Simulation summary

With DFT (r2SCAN), we obtain for MgScGaS₄ (space group #62) a V/N of 20.8 Å³/atom.

Calculations on C₆H₆N₁₀O₈ (space group #2) with r²SCAN+rVV10 yield a V/N of 9.7 Å³/atom. In the lab, it shows a volume of 10.20 Å³/atom (153 K, diffraction).

With DFT (r2SCAN), we obtain for SrMgOsO₆ (space group #149) a V/N of 13.7 Å³/atom.

Calculations on SmErCr₂O₈ (space group #22) with r²SCAN+U yield a V/N of 13.3 Å³/atom.

With r²SCAN+rVV10, we obtain for Rb₂NiSb₂ (space group #63) a V/N of 33.2 Å³/atom.

Calculations on CsAu₂AsSe₄ (space group #23) with r²SCAN+rVV10 yield a V/N of 30.9 Å³/atom.

With DFT (r2SCAN), we obtain for Rb₂CaCu₃F₁₂ (space group #12) a V/N of 15.0 Å³/atom.

With r²SCAN+rVV10, we obtain for C₂₄H₂₄I₂S₂Si₂ (space group #2) a V/N of 11.5 Å³/atom. Experimentally, it has a volume of 12.04 Å³/atom (293 K, diffraction).